DFT results

Experiment gives unstrained ZnSnSb2 (I-42d) a band gap of 0.4 eV.
Task: estimate the HISS result for ZnSnSb₂ (I-42d) (uniaxial [110] strain of -1%).
Answer: computed minimum direct band gap 0.866 eV

Task: estimate the SCAN+rVV10 result for ScZr₂Ga₆ (P6/mmm).
Answer: average DOS within approximately ±0.2 eV of the Fermi level 0.338 states/eV per atom

Task: estimate the HSE06 result for BaMgAg₂V₂O₈ (P-3) (uniaxial [1-100] strain of +0.75%).
Answer: lowest zone-center optical phonon frequency (negative if imaginary) 40.30 cm⁻¹

In experiments on unstrained SiC (3C), the band gap is 2.3 eV (indirect; same value listed for 0 K and room temperature).
Q: What does QSGW give for SiC (P3m1) ((11-20) biaxial strain, ε = +3%)?
A: The computed band gap E_g is 2.68 eV.

Q: What does BLYP give for Mg6AuAg (I4/mmm)?
A: The average DOS within approximately ±0.2 eV of the Fermi level is 0.321 states/eV per atom.

Task: estimate the r²SCAN result for Ra₃Sr₃S₂O₄ (P-1).
Answer: density 6.043 g/cm3, average nearest-neighbor distance 2.637 angstrom, lattice constant a 6.930 angstrom, unit-cell parameter b 7.051 angstrom, lattice parameter c 7.159 angstrom and average distance from S to its 6 nearest neighbors 3.070 angstrom

Task: estimate the HSE06 result for BaAgAuF₆ (C2).
Answer: heat of formation -2.06 eV/atom

Q: What does HSE06 give for Sr₃MgIn₂ (P4/mmm)?
A: The average DOS within approximately ±0.2 eV of the Fermi level is 0.493 states/eV per atom.

Task: estimate the vdW-DF2 result for CuAgSe₄O₁₀ (P-1).
Answer: atomic volume 16.3 Å³ per atom

Task: estimate the r2SCAN+D4 result for Zn₅Se₄Te (I-4m2) ((100) biaxial strain, ε = +2%).
Answer: atomic volume 24.2 Å³ per atom

Task: estimate the r²SCAN result for CsRb₃AuICl₂ (Pm).
Answer: atomic volume 43.0 Å³ per atom

Q: What does LDA give for Ti₂Ge (I4/mcm)?
A: The average DOS within approximately ±0.2 eV of the Fermi level is 0.531 states/eV per atom.

Task: estimate the HSE06 result for AlGa₃N₃As (Cm).
Answer: average DOS within approximately ±0.2 eV of the Fermi level 0.034 states/eV per atom

Q: What does r2SCAN-L give for 2H-VSe₂?
A: The average DOS within approximately ±0.2 eV of the Fermi level is 0.133 states/eV per atom, the spin polarization near the Fermi level is -42.14 % and the max. atomic spin moment m_s is 1.032 Bohr magnetons.

Task: estimate the r2SCAN+D3(BJ) result for InSe3 (P1).
Answer: atomic volume 29.0 Å³ per atom

Q: What does PET-OMAD-S (machine-learned potential) give for La₂AgZn₃ (P-6m2) (remark: doubtful: it relaxed to a cell whose proportions differ from the given one's by over 8%)?
A: The G_VRH is 23.35 GPa, the VRH Young's modulus is 61.54 GPa, the Poisson's ratio (Voigt–Reuss–Hill average) is 0.318, the polycrystalline longitudinal elastic wave velocity v_l is 3.407 km s⁻¹, the transverse acoustic velocity v_T in polycrystalline form is 1.761 km s⁻¹ and the Debye temperature (elastic) is 211.5 K.

Task: estimate the rVV10 result for ZrSn₂S₃Se₃ (P3m1) (uniaxial [11-20] strain of +1.5%).
Answer: lowest zone-center optical phonon frequency (negative if imaginary) 21.58 cm⁻¹

Task: estimate the B1WC result for NbVO₅ (P4/nmm) (at p = 3 GPa).
Answer: computed minimum direct band gap 3.066 eV

Q: What does SevenNet-0 (machine-learned potential) give for FeIrRhGe (F-43m)?
A: The heat of formation is -0.26 eV/atom.

Q: What does OFR2 give for Cs3KH4 (Cmmm) (remark: doubtful)?
A: The hole effective mass m_h* harmonically averaged over directions is 0.739 m₀.

Task: estimate the LDA result for CaAgCuSi2 (I-4m2) (at 3 GPa).
Answer: atomic volume 16.3 Å³ per atom

Q: What does PBEsol give for CaO₂ (C2/c)?
A: The Debye temperature (elastic) is 547.9 K.

Q: What does PBEsol give for In₂Ga₃BP₆ (Pmm2)?
A: The lowest zone-center optical phonon frequency (negative if imaginary) is 48.44 cm⁻¹.

Task: estimate the r²SCAN result for Cs₂K₂Na₃LiTe₄ (Fmm2).
Answer: heat of formation -1.21 eV/atom